Calculated properties

Compound & Symmetry & Functional & Compression modulus [GPa] & measured \\
\hline
AcAlO$_{3}$ & Pm$\bar{3}$m, cubic & r²SCAN & 203 & - \\
Lu$_{17}$Al$_{6}$RuO$_{36}$ & P1, triclinic & r²SCAN & 170 & - \\
PbTi$_{2}$O$_{5}$ & Pmmn, orthorhombic & r²SCAN+U & 53 & - \\
spinel Lu$_{2}$CdSe$_{4}$ & - & r²SCAN+rVV10 & 63 & - \\
Sc$_{7}$As$_{2}$Te$_{2}$ & Imm2, orthorhombic & r²SCAN+rVV10 & 82 & - \\
Ta$_{2}$NiSe$_{7}$ & C2/m, monoclinic & r²SCAN+rVV10 & 39 & - \\
Ba2AlGe2 & Immm & r²SCAN & 38 & - \\
Ba2MgO6U & Fm-3m, cubic & r²SCAN+rVV10 & 121 & - \\
Ba$_{3}$MnNb$_{2}$O$_{9}$ & P$\bar{3}$m1, trigonal & r²SCAN & 143 & - \\
K5La4Si4O16F & I-4 & r²SCAN & 92 & - \\
jadeite (NaAlSi$_{2}$O$_{6}$) & - & r²SCAN+rVV10 & 142 & bulk modulus 134 GPa (single crystal, high-pressure single-crystal X-ray diffraction) \\
VCrAlC & P$\bar{3}$m1, trigonal & r²SCAN & 162 & VCrAlC (MAX 211, P63/mmc): bulk modulus 219 GPa (anvil cell compression) \\
Zr$_{3}$SnC & Cmcm, orthorhombic & r²SCAN+rVV10 & 137 & - \\
CaLaN$_{4}$ & C2, monoclinic & r²SCAN & 83 & - \\
Mg$_{2}$HfIn$_{3}$ & Cmmm, orthorhombic & r²SCAN & 70 & - \\
Fe5GeB2 & I4/mcm & r²SCAN & 196 & - \\
Ge$_{5}$Te$_{6}$ & R$\bar{3}$m, rhombohedral & r²SCAN & 32 & - \\
half-Heusler CaAuBi & - & r²SCAN & 58 & - \\
HgNi$_{2}$O$_{4}$ & I4$_{1}$/amd, tetragonal & r²SCAN+U+rVV10 & 152 & - \\
K2B2Se7 & C2/c & r²SCAN & 18 & - \\
ZrNbN2 & P4/mmm & r²SCAN & 290 & - \\
HfRhGa & P$\bar{6}$2m, hexagonal & r²SCAN & 158 & - \\
AgInTe$_{2}$ & P$\bar{4}$m2, tetragonal & r²SCAN+rVV10 & 45 & AgInTe2 (I-42d): bulk modulus 34.01 GPa (powder) \\
CrTi15N16 & Im-3m & r²SCAN & 294 & - \\